Simulation summary

compound; symmetry; theory; remark; top optical phonon [cm⁻¹]; measured
calomel (mercurous chloride); -; r2SCAN+rVV10; without LO-TO splitting; 266; highest zone-centre phonon = 275 cm⁻¹ (Raman scattering)
monoclinic FePS3 (iron phosphorus trisulfide); C2/m, monoclinic; PBE+U; without LO-TO splitting; 552; highest zone-centre phonon = 580 cm⁻¹ (at room temperature, by Raman scattering, on a single crystal)
2H-SnS2; P-3m1; RPBE; "it relaxed far from the starting structure; without LO-TO splitting"; 330; highest zone-centre phonon = 339 cm⁻¹ (single crystal, room-temperature far-infrared reflectivity)
B1 sodium iodide; -; PBE0; without LO-TO splitting; 108; NaI (Fm-3m): highest zone-centre phonon = 115 cm⁻¹ (film, far-infrared transmission)
anatase titanium dioxide; I41/amd, tetragonal; SCAN; without LO-TO splitting; 634; highest zone-centre phonon = 639 cm⁻¹ (anatase, powder, Raman)
ZnTe; F-43m; DFT (LDA); without LO-TO splitting; 188; highest zone-centre phonon = 177 cm⁻¹ (zinc blende, single crystal, 300 K, off-resonance Raman)
wolframite-type magnesium tungstate; -; HSE06+D3; without LO-TO splitting; 956; "highest zone-centre phonon = 916.8 cm⁻¹ (wolframite, 298 K, highest Raman-active mode, Ag; infrared modes not listed, Raman spectroscopy)"
tetragonal ZnMn2O4 (zinc manganite); I41/amd, tetragonal; PBE+D3; without LO-TO splitting; 649; highest zone-centre phonon = 679 cm⁻¹ (tetragonal spinel, ceramic, 300 K, micro-Raman scattering)
rutile manganese(II) fluoride; -; MS2; without LO-TO splitting; 465; highest zone-centre phonon = 476 cm⁻¹ (polarized Raman scattering at room temperature)
tetragonal sodium thiophosphate; -; AM05; without LO-TO splitting; 553; highest zone-centre phonon = 570 cm⁻¹ (powder, 100 K, Raman)
Ta2AlC MAX phase; -; DFT (PBEsol); without LO-TO splitting; 682; -
InP (indium phosphide); -; PET-OMat, harmonic, on a structure that the potential relaxed and DFT didn't; without LO-TO splitting; 284; highest zone-centre phonon = 305 cm⁻¹ (zinc blende, single crystal, 300 K, Raman scattering)
cubic SiP2O7 (silicon pyrophosphate); Pa-3, cubic; BEEF-vdW; without LO-TO splitting; 1308; highest zone-centre phonon = 1234 cm⁻¹ (cubic, polycrystal, Ag mode, Raman spectroscopy)
scheelite-type barium tungstate; I41/a, tetragonal; vdW-DF2; without LO-TO splitting; 876; highest zone-centre phonon = 926 cm⁻¹ (scheelite, single crystal, 300 K, Raman scattering)
beta-triniobium octabromide; -; BLYP; "it relaxed far from the starting structure; without LO-TO splitting"; 278; highest zone-centre phonon = 310 cm⁻¹ (300 K, polarized Raman scattering)
wakefieldite (yttrium orthovanadate); -; r2SCAN+D4; without LO-TO splitting; 920; highest zone-centre phonon = 892 cm⁻¹ (Raman scattering)
α-cesium chloride; -; DFT (LDA); without LO-TO splitting; 111; CsCl (Pm-3m): highest zone-centre phonon = 101 cm⁻¹ (film, far-infrared transmission)
cubic strontium chloride; -; HSEsol; without LO-TO splitting; 184; -
CdSiP2; I-42d; vdW-DF2; without LO-TO splitting; 422; -
rhombohedral CdCl2 (cadmium chloride); R-3m, rhombohedral; BLYP; "it relaxed far from the starting structure; without LO-TO splitting"; 202; -
skutterudite CoAs3; Im-3; PBE+D3; without LO-TO splitting; 328; -
arcanite (potassium sulfate); -; vdW-DF3-opt2; without LO-TO splitting; 1119; highest zone-centre phonon = 1146 cm⁻¹ (powder, Raman)
rocksalt lead telluride; Fm-3m, cubic; HSE06+D3; without LO-TO splitting; 46; highest zone-centre phonon = 25.81 cm⁻¹ (rocksalt, single crystal, 100 K, inelastic neutron scattering)
stibnite antimony trisulfide; -; DFT (PBE); without LO-TO splitting; 330; -
cubic spinel cadmium chromite; -; r2SCAN+U; without LO-TO splitting; 692; highest zone-centre phonon = 647 cm⁻¹ (cubic spinel, single crystal, 290 K, Raman scattering)
ZnO (zinc oxide); -; SCAN; without LO-TO splitting; 548; highest zone-centre phonon = 552 cm⁻¹ (the silent B1 mode, at 10 K, by inelastic neutron scattering, on a single crystal)
zircon lutetium orthovanadate; -; HSE06+D3; without LO-TO splitting; 963; highest zone-centre phonon = 900 cm⁻¹ (single crystal, polarized micro-Raman spectroscopy)
Ge (germanium); -; SCAN; without LO-TO splitting; 298; highest zone-centre phonon = 301 cm⁻¹ (diamond type, Raman scattering)
delafossite copper indium oxide; R-3m, rhombohedral; DFT (r2SCAN); without LO-TO splitting; 671; highest zone-centre phonon = 678 cm⁻¹ (3-layer polytype, powder, Raman)
monoclinic Co1 Li3 Mn1 Ni1 O6; C2, monoclinic; vdW-DF3-opt2; without LO-TO splitting; 577; -
wulfenite (lead molybdate); -; HSE06+D3; "D3 may have made this false; without LO-TO splitting"; 925; highest zone-centre phonon = 876 cm⁻¹ (tetragonal wulfenite, powder, Raman spectroscopy)
Li2GeO3; Cmc21; DFT (r2SCAN); without LO-TO splitting; 810; -